First-principles data

MACE-MPA-0 (machine-learned potential) predicts that ZrNbSn in I4/mmm has an incompressibility of 137 GPa.

HSEsol gives CsI2 in C2/m (sheared by +6.75% between the [010] and [100] axes) (remark: without LO-TO splitting) a highest Γ-point phonon frequency of 171 1/cm.

HISS predicts that TiCo3Ga4 in P4/mmm has a density of states within about 0.2 eV of the Fermi energy of 0.191 states/eV per atom.

DFT-HSE06 gives WPdPt in Cmcm (biaxial ε∥ = +3.6%, (100) plane) a lowest zone-centre optic mode frequency (negative when imaginary) of 69.64 1/cm.

DFT-r2SCAN predicts that MgZnCdSe3 in P21 has a hole effective mass (harmonic mean over directions) of 0.406 m0, a G_Hill of 19.45 GPa, an E_Hill of 52.17 GPa, an ω_max(Γ) of the simulation cell of 281.6 1/cm, a formation energy referenced to the Cmc21 phases of MgZn2Se3 and MgCd2Se3 of 1.051 meV/atom and an isotropic Poisson ratio (VRH) of 0.341.

DFT-r2SCAN predicts that Ni3PdIn4 in Im-3m (remark: without LO-TO splitting) has a highest Γ-point phonon frequency of 207 1/cm.

PET-MAD-S 1.6 (machine-learned potential) gives MgAgCuIn in F-43m a cell volume per atom of 17.1 Å3/atom.

DFT (LDA) predicts that SrCuSb in P-6m2 has an elastic Debye temperature θD of 277.7 K. Experiment gives SrCuSb (P63/mmc) a Debye temperature of 279 K (polycrystal, from elastic constants, from room-temperature ultrasonic sound velocities).

DFT-r2SCAN gives ZrTa3Ge2 in Fmm2 a resistivity ρ at 300 K of 42.3 micro-ohm cm.

HISS predicts that Ba2SeH2 in I4/mmm (under biaxial strain of +1% in the (100) plane, other dimensions fixed) has a theoretical lowest direct band-gap energy E_dir of 3.224 eV, an E_strained − E_unstrained of 1.406 meV/atom and a mean biaxial stress (tension positive) of 0.918 GPa.

PET-OMat-S (machine-learned potential) gives Ca2NiPd in Fm-3m a polycrystalline longitudinal sound velocity of 3.978 km/s, a vt (polycrystal) of 1.912 km/s and an elastic Debye temperature θD of 231.8 K.

Stillinger-Weber (force field) predicts that ordered HgSe0.4Te0.6 in R3m has an elastic stiffness coefficient c44 of 14.21 GPa, an isotropic Poisson ratio (VRH) of 0.345, a polycrystalline longitudinal sound velocity of 2.856 km/s, a vt (polycrystal) of 1.388 km/s and an elastic Debye temperature θD of 147.2 K.